## USn [No. 123]
PBEsol+SOC results
N(E) within ~0.2 eV of EF: 2.269 states/eV per atom
highest spin moment of any atom: 1.690 Bohr magnetons
largest single-atom μ_orb (magnitude): 0.937 Bohr magnetons

## Ni3ZnAg2Cu9 [Cm]
r2SCAN meta-GGA results
calculated band gap: 0.00 eV

## Sc₂O₃ (scandium sesquioxide) [No. 186], at 12 GPa
SCAN results
atomic volume: 10.8 Å³/atom
experiment: Sc2O3 (Ia-3) at ambient pressure: volume = 11.96 Å³/atom (diffraction)

## C₄H₈N₁₀O₈ [No. 2], -1.5% biaxial strain in the (001) plane
PET-OMAD-S+D3(BJ) (machine-learned potential) results
atomic volume: 9.7 Å³/atom
experiment: unstrained C4H8N10O8 (P-1): volume = 9.79 Å³/atom (296 K, diffraction)